First-principles data

LaInGa [P-6m2], -0.75% biaxial strain in the (10-10) plane | DFT (PBEsol) | cell length c 4.345 Å | ρ 7.040 g cm⁻³ | avg. NN distance rNN 2.857 Å | shortest center-to-vertex distance in the In coordination polyhedron 2.596 Å | longest In–neighbour distance in the first coordination sphere 2.606 Å | perpendicular strain ε⊥ along the (10-10) normal 0.438 %
thulium manganese phosphide TmMnP2 [P4/nmm, tetragonal] | DFT (PBE) | heat of formation -1.0 eV/atom
Si4Ge3C [P-43m, cubic], ε_biax = +3% in the (111) plane | DFT (PBEsol) | density of electronic states g(E) within roughly 0.2 eV on either side of the Fermi level 0.081 states/eV per atom | strain energy per atom 21.52 meV atom⁻¹ | mean biaxial stress (tension positive) 6.144 GPa
tetragonal lead titanium oxide [P4mm, tetragonal] | r²SCAN+rVV10 | heat of formation -2.6 eV/atom; vs experimental value: formation enthalpy = -1145.2 kJ/mol (tetragonal, 298 K)
copper tungsten oxide CuWO3 [Pm-3m, cubic] | DFT (PBEsol) | bulk modulus B0 242 GPa
gallium aluminum nitride GaAl2N3 [P3m1, trigonal], ε_biax = +2% in the (11-20) plane | DFT (PBE) | calculated VBM–CBM gap 2.6 eV; vs experimental value: GaAl2N3 (alloy, P63mc): band gap = 4.87 eV (film, optical transmittance and reflectance)
platinum palladium nickel silicide Pt4Pd3NiSi8 [Pm, monoclinic] | DFT (PBEsol) | cell volume per atom 14 A^3/atom
indium gallium aluminum phosphide In3Ga2AlP6 [Cm, monoclinic], +1% uniaxial deformation along [100] | PBE0@PBE | calculated VBM–CBM gap 2.3 eV
Ti4CN3 [Cmmm, orthorhombic], ε_biax = +2% in the (001) plane | CHGNet 0.3.0 (machine-learned potential) | strain energy per atom 8.233 meV atom⁻¹ | mean biaxial stress (tension positive) 6.783 GPa
TiV2NbO8 [C2/m], +1.6% biaxial strain in the (010) plane | DFT (PBEsol) | net magnetic moment μ 0.2 Bohr magnetons per atom
stishovite (silicon(IV) oxide) [P42/mnm, tetragonal] | DFT (PBEsol) | elastic modulus C33 716.3 GPa | elastic modulus C44 241.6 GPa; vs experimental value: C33 = 775 GPa (stishovite, Brillouin scattering), C44 = 252 GPa (stishovite (rutile structure), 298 K)
lutetium gallium aluminum oxide LuGa2AlO6 [Cm, monoclinic], ε_biax = +1.5% in the (001) plane | PET-OMAD-S (machine-learned potential) | strain energy per atom 4.717 meV atom⁻¹ | mean biaxial stress (tension positive) 3.984 GPa
PbGeSi2O8 [C2, monoclinic] | DFT (PBE) | electron effective mass m* 0.78 m_e
Mg6SiO8 [P63mc, hexagonal] | DFT (PBEsol) | calculated minimum direct band gap 0.588 eV
Ge2SiP3, sheet, +3% biaxial strain in its plane | PBE+D3(BJ) | ionization potential 5.6 eV
Cr4AlGeC2 [P-6m2, hexagonal] | PET-OMat-S (machine-learned potential) | heat of formation -0.2 eV/atom
BiSbS3, two-dimensional crystal, constrained to the BiSbSe3 lattice | WC (remark: doubtful) | electron affinity χ 5.7 eV
Ca-Hf-Cd compound CaHfCd6 [P4/mmm, tetragonal], -0.8% uniaxial deformation along [100] | RPBE | density of electronic states g(E) within roughly 0.2 eV on either side of the Fermi level 0.565 states/eV per atom
Pd-Pt compound PdPt2 [P-3m1, trigonal] | DFT (PBEsol) | cell volume per atom 15 A^3/atom
cubic perovskite strontium tin oxide | r2SCAN meta-GGA | Poisson's ratio (Voigt–Reuss–Hill average) 0.250 | aggregate compressional wave velocity VP 6.988 km s⁻¹ | polycrystalline transverse sound velocity 4.036 km s⁻¹ | Debye temperature from elastic wave velocities 561.3 K
ruthenium cobalt silicide RuCo3Si8 [R-3m, rhombohedral], +2.4% equibiaxial strain in (0001), other strain components zero | DFT (PBEsol) | density of electronic states g(E) within roughly 0.4 eV on either side of the Fermi level 0.406 states/eV per atom | strain energy per atom 18.79 meV atom⁻¹ | mean biaxial stress (tension positive) 9.065 GPa
yttrium indium nitride Y3InN4 [R-3m, rhombohedral] | SevenNet-0 (machine-learned potential) | cell volume per atom 14 A^3/atom
PbCd5S2Se4 [Cm, monoclinic], +1.5% uniaxial deformation along [010] | PBE0 | calculated VBM–CBM gap 2.1 eV
ordered Cd0.25Zn0.75 [Pmm2, orthorhombic], -1.6% uniaxial deformation along [010] | DFT (PBEsol) (remark: doubtful: it relaxed to a cell whose proportions differ from the given one's by over 8%) | cell volume per atom 15 A^3/atom
Cr (elemental chromium) [Im-3m, cubic] | DFT (PBEsol) | density of electronic states g(E) within roughly 0.2 eV on either side of the Fermi level 0.688 states/eV per atom | avg. Fermi velocity vF 5.404 10⁵ m/s | arithmetic mean of the Voigt and Reuss shear moduli 133.2 GPa | polycrystalline Young's modulus (Hill) 345.6 GPa | elastic modulus C11 540.6 GPa | elastic modulus C12 156.9 GPa; vs experimental value: shear modulus = 115.3 GPa (bcc), Young's modulus = 279 GPa (300 K, bulk), C11 = 346 GPa (single crystal), C12 = 67.8 GPa (bcc, single crystal, 298 K, adiabatic)
Hf-Au-Ag-Al compound Hf4AuAgAl6 [C2/m, monoclinic], ε_biax = -1% in the (001) plane | MACE-MPA-0 (machine-learned potential) | strain energy per atom 3.215 meV atom⁻¹ | mean biaxial stress (tension positive) -2.962 GPa
rubidium calcium hydride Rb2CaH4 [I4/mmm, tetragonal] | WC (remark: without LO-TO splitting) | highest Γ-point phonon frequency 1166 1/cm
lanthanum titanium tantalum oxide LaTi2TaO8 [I-4m2, tetragonal] | rSCAN (remark: doubtful: it includes the strain energy of another functional's geometry) | heat of formation -3.3 eV/atom
NaSi (sodium monosilicide) [C2/c, monoclinic] | DFT (PBEsol) | cell volume per atom 23 A^3/atom; vs experimental value: volume = 24.23 Å³/atom (293 K, diffraction)
RbKS3 [Cmc21], +3% uniaxial strain along [001], other dimensions held | DFT (PBEsol) (remark: without LO-TO splitting) | highest Γ-point phonon frequency 457 1/cm
In5GaP5Sb [P3m1, trigonal] | PET-MAD-S 1.6 (machine-learned potential) | cell volume per atom 26 A^3/atom
ordered Si0.5Sn0.5 [P63/mmc, hexagonal] | SevenNet-l3i5 (machine-learned potential) | arithmetic mean of the Voigt and Reuss shear moduli 12.42 GPa | polycrystalline Young's modulus (Hill) 34.42 GPa | energy difference ΔE with respect to the Pmma phase 296.6 meV atom⁻¹ | Poisson's ratio (Voigt–Reuss–Hill average) 0.386 | aggregate compressional wave velocity VP 3.555 km s⁻¹ | polycrystalline transverse sound velocity 1.534 km s⁻¹